Computed values

- BaThSb$_{2}$ (R$\bar{3}$m, rhombohedral): r2SCAN+rVV10 V/N 37.5 Å³/atom
- SrPd7Bi2P2 (C2/m): r2SCAN V/N 19.7 Å³/atom
- KSiSe3 (P-1): r2SCAN+rVV10 V/N 28.2 Å³/atom
- Sc$_{3}$OsC$_{4}$ (C2/m, monoclinic): r2SCAN V/N 11.6 Å³/atom [measured: volume 11.52 Å³/atom (293 K, diffraction)]